DFT results

PBEsol predicts that ordered AlAs0.5Sb0.5 (space group C222) (-1.5% axial strain in the [100] direction) has a unit cell dimension a of 5.841 Å, a unit-cell edge length b of 17.81 Å, a cell parameter along the c axis of 5.954 Å, a theoretical density of 4.032 g/cm^3, an average nearest-neighbor distance of 2.516 Å and a shortest bond length from Sb to its first coordination sphere of 2.638 Å.
PBEsol gives D019 AlTi3 (-1.5% equibiaxial strain in (0001)) a unit cell dimension a of 5.598 Å, a cell parameter along the c axis of 4.641 Å, a theoretical density of 4.499 g/cm^3, an average nearest-neighbor distance of 2.759 Å, a shortest bond length from Ti to its first coordination sphere of 2.746 Å and a longest Ti–X distance (X = first-shell neighbor) of 2.852 Å. Measurements on unstrained AlTi3 (α2, D0_19, P63/mmc) find a = 5.782, c = 4.629 Å. Measurements on unstrained AlTi3 (α2, DO19, P63/mmc) find a density of 4.3 g/cm³.
PBEsol predicts that Al4Co2RhRu (space group Pmm2) (-0.8% axial strain in the [010] direction) has a unit cell dimension a of 2.935 Å, a unit-cell edge length b of 4.063 Å, a cell parameter along the c axis of 16.38 Å, a theoretical density of 7.307 g/cm^3, an average nearest-neighbor distance of 2.474 Å and a shortest bond length from Rh to its first coordination sphere of 2.506 Å.
rev-vdW-DF2 predicts that W3MoS8 (space group P-6m2) has a unit cell dimension a of 3.169 Å, a cell parameter along the c axis of 24.76 Å, a theoretical density of 6.970 g/cm^3 and an average nearest-neighbor distance of 2.415 Å.
LDA gives As2In4PSb (space group Pm) (-2% axial strain in the [010] direction) a unit cell dimension a of 6.147 Å, a unit-cell edge length b of 4.217 Å, a cell parameter along the c axis of 8.637 Å, a theoretical density of 5.649 g/cm^3, an average nearest-neighbor distance of 2.593 Å and a shortest bond length from In to its first coordination sphere of 2.546 Å.
PBEsol predicts that InGaO3 (space group Cm) (+1% uniaxial strain along [001]) has a unit cell dimension a of 12.10 Å, a unit-cell edge length b of 3.173 Å, a cell parameter along the c axis of 6.472 Å, a theoretical density of 6.476 g/cm^3, an average nearest-neighbor distance of 1.955 Å and a shortest bond length from Ga to its first coordination sphere of 1.871 Å.
PBE+U predicts that Ag3FeNi4O8 (space group C2/m) has a unit cell dimension a of 10.54 Å, a unit-cell edge length b of 6.195 Å, a cell parameter along the c axis of 6.614 Å and a lattice angle β of the conventional cell of 126.2 deg.
PBE predicts that CGePb2 (space group P-4m2) has a unit cell dimension a of 4.071 Å, a theoretical density of 8.033 g/cm^3, an average nearest-neighbor distance of 2.489 Å, a shortest bond length from C to its first coordination sphere of 2.406 Å and a longest C–X distance (X = first-shell neighbor) of 2.406 Å.
PBEsol predicts that ordered Ta0.25Nb0.75N (space group P3m1) has a unit cell dimension a of 3.146 Å, a cell parameter along the c axis of 11.99 Å, a theoretical density of 8.335 g/cm^3 and an average nearest-neighbor distance of 1.970 Å.
PBE gives Eu2Se3Zn (space group I4/mmm) a unit cell dimension a of 4.171 Å, a cell parameter along the c axis of 18.43 Å, a theoretical density of 6.281 g/cm^3 and an average nearest-neighbor distance of 2.951 Å.
PBE predicts that TbNi9Al2 (space group I41/amd) has a unit cell dimension a of 9.816 Å and a cell parameter along the c axis of 6.302 Å.
PBEsol predicts that CoNiCu2 (space group P3m1) (-0.8% biaxial strain in the (0001) plane) has a unit cell dimension a of 2.461 Å, a cell parameter along the c axis of 16.44 Å, a theoretical density of 9.428 g/cm^3, an average nearest-neighbor distance of 2.444 Å, a shortest bond length from Cu to its first coordination sphere of 2.461 Å and a longest Cu–X distance (X = first-shell neighbor) of 2.548 Å.
PBE gives Pb2GaNbO6 (space group P4/mmm) a unit cell dimension a of 4.017 Å, a cell parameter along the c axis of 8.054 Å, a theoretical density of 8.600 g/cm^3 and an average nearest-neighbor distance of 2.132 Å.
PBEsol gives As5Cr6P (space group R32) a unit cell dimension a of 6.131 Å, a cell parameter along the c axis of 16.55 Å, a theoretical density of 6.636 g/cm^3 and an average nearest-neighbor distance of 2.397 Å.
PBE+U predicts that Gd3Ni6P2Si4 (space group Immm) has a unit cell dimension a of 3.955 Å, a unit-cell edge length b of 9.534 Å and a cell parameter along the c axis of 11.88 Å.
PBEsol gives As2LiNaSe4 (space group Cm) (-1% axial strain in the [010] direction) a unit cell dimension a of 5.594 Å, a unit-cell edge length b of 5.427 Å, a cell parameter along the c axis of 11.75 Å, a theoretical density of 4.624 g/cm^3, an average nearest-neighbor distance of 2.469 Å and a shortest bond length from As to its first coordination sphere of 2.332 Å.
PBEsol gives MoSi6W2 (space group C222) (-2% equibiaxial strain in (001)) a unit cell dimension a of 4.488 Å, a unit-cell edge length b of 7.782 Å, a cell parameter along the c axis of 6.686 Å, a theoretical density of 8.991 g/cm^3, an average nearest-neighbor distance of 2.562 Å and a shortest bond length from W to its first coordination sphere of 2.583 Å.
PBEsol predicts that ordered Ta0.5Nb0.5P (space group Pc) (+1% equibiaxial strain in (001)) has a unit cell dimension a of 4.735 Å, a unit-cell edge length b of 4.735 Å, a cell parameter along the c axis of 6.068 Å, a theoretical density of 8.904 g/cm^3, an average nearest-neighbor distance of 2.517 Å and a shortest bond length from Ta to its first coordination sphere of 2.519 Å.
PBE gives h-FeLuO3 (space group P6_3cm) (-1.6% axial strain in the [0001] direction) a unit cell dimension a of 6.083 Å, a cell parameter along the c axis of 11.21 Å, a theoretical density of 7.731 g/cm^3, an average nearest-neighbor distance of 1.979 Å, a shortest bond length from Lu to its first coordination sphere of 2.221 Å and a longest Lu–X distance (X = first-shell neighbor) of 2.333 Å. In experiments on unstrained FeLuO3 (P63cm), a = 5.965, c = 11.702 Å. In experiments on unstrained FeLuO3 (Pnma), the density is 8.46 g/cm³ (single crystal, X-ray density, X-ray diffraction).
PBE gives B4Er2Mn (space group Ibam) a unit cell dimension a of 8.019 Å, a unit-cell edge length b of 10.11 Å and a cell parameter along the c axis of 5.164 Å.
PBE predicts that Li2NbO6Ta (space group R-3) has a unit cell dimension a of 5.208 Å, a cell parameter along the c axis of 13.85 Å, a theoretical density of 5.875 g/cm^3, an average nearest-neighbor distance of 1.998 Å, a shortest bond length from O to its first coordination sphere of 1.996 Å and a longest O–X distance (X = first-shell neighbor) of 2.006 Å.
PBEsol gives ordered Si1.5Ge1.5N4 (space group R3) (+3% axial strain in the [0001] direction) a unit cell dimension a of 9.351 Å, a cell parameter along the c axis of 5.950 Å, a theoretical density of 4.579 g/cm^3, an average nearest-neighbor distance of 1.777 Å, a shortest bond length from Si to its first coordination sphere of 1.751 Å and a longest Si–X distance (X = first-shell neighbor) of 1.790 Å.
PBEsol gives a 2D sheet of MoNbTe4 a unit cell dimension a of 3.523 Å, a unit-cell edge length b of 6.085 Å, an average nearest-neighbor distance of 2.722 Å, a geometric thickness (center to center of the outermost atoms) of 3.817 Å, a shortest bond length from Nb to its first coordination sphere of 2.766 Å and a longest Nb–X distance (X = first-shell neighbor) of 2.777 Å.
PBEsol predicts that ordered In0.5Al0.5N (space group P3m1) (+3% equibiaxial strain in (0001)) has a unit cell dimension a of 3.415 Å, a cell parameter along the c axis of 10.62 Å, a theoretical density of 5.256 g/cm^3, an average nearest-neighbor distance of 1.987 Å, a shortest bond length from In to its first coordination sphere of 2.111 Å and a longest In–X distance (X = first-shell neighbor) of 2.202 Å.